First-principles data

| formula | symmetry | system | functional | remark | result | measured |
|---|---|---|---|---|---|---|
| dysprosium orthoferrite | Pm3̄m | - | r2SCAN+U | - | bulk elastic modulus 201 GPa | - |
| MoZnBaF₇ | P2₁/c | - | r²SCAN | - | bulk elastic modulus 59 GPa | - |
| Y3U2Ru4 | C2/m | - | r²SCAN | - | density 9.56 g/cm3; decomposition energy ΔEd (compound minus competing phases) 46 meV/atom; cohesive energy 5.83 eV atom⁻¹; density of states at the Fermi level 0.64 per eV per atom | - |
| CZTS | I4̄ | temperature: 300, bands: hse06, carriers: electrons, doping: 19 | strained cells' levels (r2SCAN, without spin-orbit coupling) | - | CBM deformation potential E_def 5.1 eV | - |
| NbNaS₂ | P6₃/mmc | - | r²SCAN | - | largest principal value of the r2SCAN BTE lattice thermal conductivity tensor at 300 K 18.91 W/m-K | - |
| Fe₈CoZn₃O₁₆ | Cm | - | r2SCAN+U | - | bulk elastic modulus 185 GPa | - |
| Sr2MgUO6 | P21/c | - | r²SCAN | - | heat of formation -3.31 eV atom⁻¹ | - |
| silver orthoborate | R3̄c | - | r²SCAN | - | heat of formation -1.03 eV atom⁻¹ | - |
| Al₄Fe₉La₆As | I4/mcm | - | r²SCAN | the magnetic order is undecided | highest magnetic moment on any atom 2.75 μB; saturation magnetization 0.00 T; absolute value of the spin polarization at EF 0.00 %; energy change from FM to the most stable non-FM ordering -2 meV per magnetic atom | - |
| NaSbTeO₆ | P3̄1c | - | HSE06 | - | calculated VBM–CBM gap 4.41 eV | - |
| ZrGe₂O₆ | P4₂/mnm | - | r2SCAN+rVV10 | - | heat of formation -2.42 eV atom⁻¹ | - |
| spinel Ti₂LiO₄ | Fd3̄m | - | r²SCAN | - | volume per atom 10.5 Å3/atom | volume 10.55 Å³/atom (diffraction) |
| delta-gallium selenide | P6₃mc | - | HSE06 | - | calculated VBM–CBM gap 1.86 eV | GaSe (P63mc): band gap 2.3 eV (film, 3 layers, 77 K, scanning tunnelling spectroscopy) |
| ZnMgSe₂ | Pmn2₁ | (122) face | r²SCAN | - | surface energy 0.48 J m⁻² | - |
| Zn₂PdMg | I4/mmm | - | r2SCAN+rVV10 | - | bulk elastic modulus 111 GPa | - |
| Ni3Si4 | R-3m | - | r²SCAN | - | volume per atom 12.8 Å3/atom | - |
| Mg14ZnBi | P-6m2 | - | r2SCAN, with independent particles | - | 193 nm k value of the film 1.54; film RI at 193 nm 0.15 | - |
| AlCdSbSe | R3m | - | r²SCAN | - | volume per atom 29.0 Å3/atom | - |
| inverse perovskite SnLa₃N | - | - | r2SCAN+rVV10, calibrated | - | tin-119 chemical isomer shift 1.76 mm/s | - |
| WMg₃N₄ | Pmn2₁ | - | HSE06 | - | calculated Eg^dir 5.02 eV; density 5.07 g/cm3; decomposition energy ΔEd (compound minus competing phases) -106 meV/atom | - |
| gallium tantalate | Pnc2 | - | r²SCAN | - | bulk elastic modulus 215 GPa | - |
| Al₂Si₄O₁₂ | P1̄ | - | a fit to the RPA's screening (on r2SCAN's bands) | - | inverse screening length 1.41 Å⁻¹ | - |
| Ba4Ta25O40 | P2/m | - | r²SCAN | - | width of the energy window where the principal components of Re ε differ in sign 0.00 eV; C* 2; lightness L* 64; CIELAB a* -2; CIE b* 0.0; minimum plasma frequency over polarization directions 1.48 eV | - |
| SrCd2O3 | Immm | - | DD-r2SCANH with spin-orbit coupling | - | calculated VBM–CBM gap 2.00 eV | - |